Calculations on monoclinic Co2PtNiSi4 [Pm, No. 6] (under 3 GPa pressure) with GGA-PBEsol yield a density of electronic states g(E) within roughly 0.2 eV on either side of the Fermi level of 0.293 states/eV per atom. Calculations on pyrite-type ruthenium(IV) oxide with SevenNet-0 (machine-learned potential) yield a longitudinal wave velocity of the polycrystalline aggregate of 7.126 km/s, a polycrystalline transverse sound velocity of 3.311 km/s and an elastic Debye temperature θD of 518.9 K. Measurements on RuO2 (P42/mnm) find a Debye temperature of 544 K (single crystal, calorimetric, T^3 term of specific heat down to 2 K). Calculations on monoclinic MnPS3 (manganese phosphorus trisulfide) [C2/m, No. 12] (-1.5% strain applied along the [100] axis) with rev-vdW-DF2 yield a calculated minimum direct energy gap of 1.032 eV. As measured, unstrained MnPS3 (C2/m) has a band gap of 3.0 eV. With optB88-vdW, we obtain for trigonal InBP2 [P3m1, No. 156] a calculated E_gap of 0.00 eV. With PBE+D3(BJ), we obtain for Mg2H2GeO5 [Imm2] (remark: doubtful: it includes the strain energy of another functional's geometry) a formation energy per atom of -1.91 eV atom⁻¹. Calculations on Re3MoO12 [P4/mmm] with vdW-DF-C09 yield a formation energy per atom of -1.97 eV atom⁻¹. Calculations on rhombohedral CdVN2 [R-3m, No. 166] with GGA-PBE yield a mean atomic volume of 11.2 Å3/atom. Calculations on a 2D slab of ordered HfS0.5Se1.5 with GGA-PBE (remark: doubtful: it includes the strain energy of another functional's geometry) yield a formation energy per atom of -1.40 eV atom⁻¹. Calculations on tetragonal RuCoNiSi6 [I4mm, No. 107] with GGA-PBE yield a mean atomic volume of 13.7 Å3/atom. With GGA-PBEsol, we obtain for a 2D slab of TiSnSSe3 (remark: doubtful) a vacuum work function of 5.71 eV. Calculations on cubic Sr2CoWS6 [Fm-3m, No. 225] (under 2 GPa pressure) with DFT-LDA (remark: doubtful) yield a density of electronic states g(E) within roughly 0.2 eV on either side of the Fermi level of 0.621 states/eV per atom and a spin polarization around the Fermi energy of -23.83 %. With GGA-PBEsol, we obtain for NiCoB2 [P21/m] an average nearest-neighbor distance at the 7-coordinate Ni site of 2.138 Å. With GGA-PBE, we obtain for Y2ScAsN4 [Pmm2] (remark: doubtful: the gap is so narrow that the bands may be inverted) a me* of 0.54 m_e. With GGA-PBE, we obtain for tetragonal MgMnGe4 [I4/mcm, No. 140] a formation energy per atom of -0.03 eV atom⁻¹. Calculations on rhombohedral Pb4As2S5Te2 [R-3m, No. 166] with rev-vdW-DF2 (remark: doubtful: the gap is so narrow that the bands may be inverted) yield a me* of 0.12 m_e. With r²SCAN, we obtain for a 2D slab of H2CdO2 (biaxial strain ε∥ = +2%) a calculated minimum direct energy gap of 2.902 eV. With HSE06@PBE, we obtain for a sheet of CdCl2 a valence band maximum below the vacuum level of 8.95 eV. Calculations on Hf3Zr3AlGe [R-3] with SevenNet-l3i5 (machine-learned potential) yield a Hill-averaged shear modulus GH of 37.90 GPa, a Hill-averaged Young's modulus of 101.8 GPa, an elastic stiffness c11 of 153.8 GPa, an elastic stiffness c12 of 77.66 GPa, an elastic stiffness c13 of 89.69 GPa and an elastic stiffness c33 of 146.8 GPa. With GGA-PBE, we obtain for tetragonal NbRuNiSi2 [I-4m2, No. 119] (constrained to the ZrRuNiSi2 lattice) a density of electronic states g(E) within roughly 0.2 eV on either side of the Fermi level of 0.595 states/eV per atom, an intraband plasma frequency ωp (isotropic average) of 3.780 eV, a Drude ħω_p (ab-plane component) of 3.271 eV, a c-axis unscreened plasma energy of 4.635 eV, a bulk resistivity × MFP, directional mean of 13.09 10⁻¹⁶ Ω m² and a ρ0λ within the basal plane of 17.64 10⁻¹⁶ Ω m². Calculations on A7 antimony with SevenNet-l3i5 (machine-learned potential) yield a Hill-averaged shear modulus GH of 15.76 GPa, a Hill-averaged Young's modulus of 41.57 GPa, an elastic stiffness c11 of 65.53 GPa, an elastic stiffness c12 of 27.80 GPa, an elastic stiffness c13 of 29.29 GPa and an elastic stiffness c33 of 45.97 GPa. Measurements on Sb (R-3m) find a shear modulus of 19 GPa, a Young's modulus of 78 GPa (rhombohedral), a C11 of 99.4 GPa (295 K, quoted from Pace et al.), a C12 of 30.9 GPa (single crystal, 298 K), a C13 of 26.13 GPa (single crystal, 298 K) and a C33 of 45 GPa (single crystal, 295 K). With EAM (force field), we obtain for rhombohedral AuCu6 [R-3m, No. 166] a Hill-averaged shear modulus GH of 25.37 GPa, a Hill-averaged Young's modulus of 71.25 GPa, an elastic stiffness c11 of 157.9 GPa, an elastic stiffness c12 of 100.1 GPa, an elastic stiffness c13 of 95.15 GPa and an elastic stiffness c33 of 236.0 GPa. With PET-MAD-S 1.6 (machine-learned potential), we obtain for trigonal ordered CdSe0.5Te0.5 [P3m1, No. 156] (-1% biaxial strain parallel to (11-20)) a mean atomic volume of 31.7 Å3/atom. Calculations on rhombohedral Na2Li2OTe [R-3m, No. 166] with GGA-PBEsol (remark: without LO-TO splitting) yield a highest phonon wavenumber at q = 0 (without LO–TO splitting) of 440 cm⁻¹. Calculations on tetragonal Ba4Hf3ZrO10S2 [P4mm, No. 99] with GGA-PBE yield an orientationally averaged effective hole mass (harmonic average) of 0.640 m_e.